DFT results

Q: What does phonons alone in r²SCAN, at 300 K give for Sc$_{2}$NSe [#194] (spin-orbit: if heavy)?
A: The resistivity due to electron-phonon scattering at 300 K is 39.11 μΩ-cm and the electron MFP at 300 K (r²SCAN, incl. SOC correction if any) is 4.3 nm.

Q: What does phonons alone in PBEsol, with the spins held in order, at 300 K give for intermetallic Fe$_{2}$Al [#164]?
A: The resistivity due to electron-phonon scattering at 300 K is 7.96 μΩ-cm and the electron mean free path due to electron-phonon scattering at 300 K is 14.8 nm.

Task: estimate the the Boltzmann equation for a metal (on r²SCAN's electron-phonon coupling, with PBEsol's spin-orbit correction) result for rock salt TaC [#225] (spin-orbit: if heavy).
Answer: resistivity due to electron-phonon scattering at 300 K 19.99 μΩ-cm, phonon-limited resistivity at 300 K along the most conductive direction (r2SCAN, with any spin-orbit correction) 19.99 μΩ-cm, resistivity along the most resistive direction divided by that along the least resistive (r²SCAN, any spin-orbit correction included) 1.00, electron MFP at 300 K (r²SCAN, incl. SOC correction if any) 3.6 nm, electron transport relaxation time τ$_{tr}$ at 300 K (Drude model, r2SCAN, incl. any SOC correction) 3.5 fs and 300 K resistivity of 8-nm-wide square nanowires from r2SCAN, corrected for spin-orbit interaction where applicable 24.6 μΩ-cm
In the lab, it shows a resistivity of 25 μΩ cm (295 K, handbook value).

Q: What does phonons alone in PBEsol, with the spins held in order, at 300 K give for intermetallic Fe$_{4}$Ni$_{3}$Cu [#139]?
A: The resistivity due to electron-phonon scattering at 300 K is 3.26 μΩ-cm and the electron mean free path due to electron-phonon scattering at 300 K is 43.5 nm.

Task: estimate the the Boltzmann equation for a metal (on r²SCAN's electron-phonon coupling, with PBEsol's spin-orbit correction) result for magnesium hafnium nitride (Mg$_{2}$HfN$_{2}$) [#186] (spin-orbit: if heavy).
Answer: resistivity due to electron-phonon scattering at 300 K 18.40 μΩ-cm, phonon-limited resistivity at 300 K along the most conductive direction (r2SCAN, with any spin-orbit correction) 13.15 μΩ-cm, resistivity along the most resistive direction divided by that along the least resistive (r²SCAN, any spin-orbit correction included) 6.96, electron MFP at 300 K (r²SCAN, incl. SOC correction if any) 17.5 nm, electron transport relaxation time τ$_{tr}$ at 300 K (Drude model, r2SCAN, incl. any SOC correction) 24.1 fs and 300 K resistivity of 8-nm-wide square nanowires from r2SCAN, corrected for spin-orbit interaction where applicable 27.2 μΩ-cm

Q: What does phonons alone in r²SCAN, at 300 K give for ordered Ga$_{0.2}$Al$_{0.8}$ [#87] (spin-orbit: if heavy)?
A: The resistivity due to electron-phonon scattering at 300 K is 3.57 μΩ-cm and the electron MFP at 300 K (r²SCAN, incl. SOC correction if any) is 17.0 nm.

Q: What does phonons alone in r²SCAN, at 300 K give for Sc$_{2}$TiB$_{4}$S [#187] (spin-orbit: if heavy)?
A: The resistivity due to electron-phonon scattering at 300 K is 15.30 μΩ-cm and the electron MFP at 300 K (r²SCAN, incl. SOC correction if any) is 10.9 nm.

Task: estimate the phonons alone in r²SCAN, at 300 K result for ScTi2B6 [R-3m] (spin-orbit: if heavy).
Answer: resistivity due to electron-phonon scattering at 300 K 7.15 μΩ-cm and electron MFP at 300 K (r²SCAN, incl. SOC correction if any) 19.0 nm

Task: estimate the phonons alone in r²SCAN, at 300 K result for Nb$_{2}$CH [#156] (spin-orbit: if heavy).
Answer: resistivity due to electron-phonon scattering at 300 K 10.90 μΩ-cm and electron MFP at 300 K (r²SCAN, incl. SOC correction if any) 11.1 nm

Task: estimate the phonons alone in r²SCAN, at 300 K result for intermetallic Nb$_{3}$Mo [#225] (spin-orbit: if heavy).
Answer: resistivity due to electron-phonon scattering at 300 K 11.73 μΩ-cm and electron MFP at 300 K (r²SCAN, incl. SOC correction if any) 4.8 nm

Task: estimate the phonons alone in r²SCAN, at 300 K result for Nb$_{2}$CSe$_{2}$ [#164] (spin-orbit: if heavy).
Answer: resistivity due to electron-phonon scattering at 300 K 56.20 μΩ-cm and electron MFP at 300 K (r²SCAN, incl. SOC correction if any) 6.2 nm

Task: estimate the phonons alone in r²SCAN, at 300 K result for cubic Laves phase MgZn$_{2}$ (spin-orbit: if heavy).
Answer: resistivity due to electron-phonon scattering at 300 K 6.45 μΩ-cm and electron MFP at 300 K (r²SCAN, incl. SOC correction if any) 24.1 nm
As measured, MgZn2 (P63/mmc) has a resistivity of 26.6 μΩ cm (298 K).

Task: estimate the phonons alone in r²SCAN, at 300 K result for Sr6Ca2YO9 [P-31m] (spin-orbit: if heavy).
Answer: resistivity due to electron-phonon scattering at 300 K 33.07 μΩ-cm and electron MFP at 300 K (r²SCAN, incl. SOC correction if any) 12.0 nm

Task: estimate the phonons alone in r²SCAN, at 300 K result for ScTi$_{2}$B$_{4}$C [#166] (spin-orbit: if heavy).
Answer: resistivity due to electron-phonon scattering at 300 K 9.75 μΩ-cm and electron MFP at 300 K (r²SCAN, incl. SOC correction if any) 17.7 nm

Task: estimate the phonons alone in PBEsol, with the spins held in order, at 300 K result for intermetallic MnFeCo$_{2}$ [#225].
Answer: resistivity due to electron-phonon scattering at 300 K 12.72 μΩ-cm and electron mean free path due to electron-phonon scattering at 300 K 15.5 nm

Q: What does phonons alone in PBEsol, with the spins held in order, at 300 K give for intermetallic FeCo$_{7}$ [#225]?
A: The resistivity due to electron-phonon scattering at 300 K is 2.46 μΩ-cm and the electron mean free path due to electron-phonon scattering at 300 K is 57.9 nm.